DFT results

| formula | space group | method | volume per atom [Å³/atom] | expt. |
|---|---|---|---|---|
| BaHgSn | Pnma, #62 | DFT-r2SCAN | 32 | BaHgSn (P63/mmc): volume = 33.17 Å³/atom (diffraction) |
| AgAu | Pmma, #51 | DFT-r2SCAN | 17 | - |
| TbPdAuGe | Pna21 | DFT-PBE | 20 | - |
| Eu2BrF3 | P-3m1, #164 | r²SCAN+rVV10 | 18 | - |
| TlTaO3 | Pm-3m | DFT-r2SCAN | 13 | - |
| CoSi(PO4)2 | C2, #5 | DFT-r2SCAN | 14 | - |
| Ga(OH)F2 | C2, #5 | r²SCAN+rVV10 | 9 | - |
| K2Ni(SeO3)2 | R-3m, #166 | DFT-r2SCAN | 15 | - |
| RbNaCdO2 | C2/c, #15 | DFT-r2SCAN | 18 | - |
| Cr2NbSbO8 | Imm2, #44 | DFT-r2SCAN | 11 | - |
| LiMnPO4 | I-4, #82 | r²SCAN+U | 13 | LiMnPO4 (Pnma): volume = 10.81 Å³/atom (diffraction) |
| CsHoF4 | C2/m, #12 | DFT-r2SCAN | 20 | - |